At the r²SCAN level, AgGa<sub>2</sub>Zn<sub>5</sub> in I4/mmm, No. 139 shows a formation energy per atom of 0.06 eV/atom.
At the PBEsol+D3(BJ) level, Ca<sub>2</sub>C<sub>3</sub> in Pnnm, No. 58 shows a m<sub>e</sub>* of 0.71 m0.
According to rev-vdW-DF2, 2H-tungsten telluride in P6<sub>3</sub>/mmc, No. 194 has a structural energy difference relative to the R3m form of -4.46 meV per atom.
According to r²SCAN, RbCO<sub>3</sub> in R-3c, No. 167 (-1.2% biaxial strain in the (11-20) plane) has a V/N of 19.9 Å³ per atom. When unstrained RbCO3 (P21/c) is measured, the volume is 15.37 Å³/atom (diffraction).
According to RPA@r²SCAN, Nb2N in R-3m has a formation energy per atom of -0.79 eV/atom. As measured, Nb2N (phase not stated) has a formation enthalpy of -59.9 kcal/mol, or -0.866 eV/atom (298 K).
At the GGA-PBEsol level, ordered Ta<sub>0.5</sub>Nb<sub>0.5</sub>CoSi<sub>0.5</sub>Ge<sub>0.5</sub> in I-4, No. 82 shows a m<sub>e</sub>* of 0.25 m0.
According to MS-PBEl, Ta<sub>2</sub>CoIr<sub>3</sub> in R-3m, No. 166 has a density of electronic states g(E) within roughly 0.2 eV on either side of the Fermi level of 1.219 states/eV per atom.
According to r²SCAN, HfRhPdCu in Pmmm has a V/N of 14.8 Å³ per atom.
At the SevenNet-l3i5 (machine-learned potential) level, ordered PtCo<sub>2</sub>Al<sub>0.5</sub>Ga<sub>2.5</sub> in I4/mmm, No. 139 shows a formation energy per atom of -0.43 eV/atom.
At the r²SCAN level, ordered CuS<sub>0.25</sub>Se<sub>0.25</sub>Te<sub>0.5</sub> in P3m1, No. 156 (+2% biaxial strain in the (10-10) plane) shows a frequency of the lowest Γ-point optical mode (negative values denote imaginary frequencies) of 36.48 cm-1.
At the revTPSS level, ceria (cerium(IV) oxide) (-1.5% uniaxial strain along [001]) shows a calculated direct band gap of 2.080 eV. Measurements on unstrained CeO2 (fluorite, Fm-3m) find a smallest direct gap of 3.37 eV (powder, diffuse reflectance).
At the GGA-PBEsol level, La<sub>4</sub>Mg<sub>3</sub>Ga in R-3m, No. 166 shows a V/N of 28.5 Å³ per atom.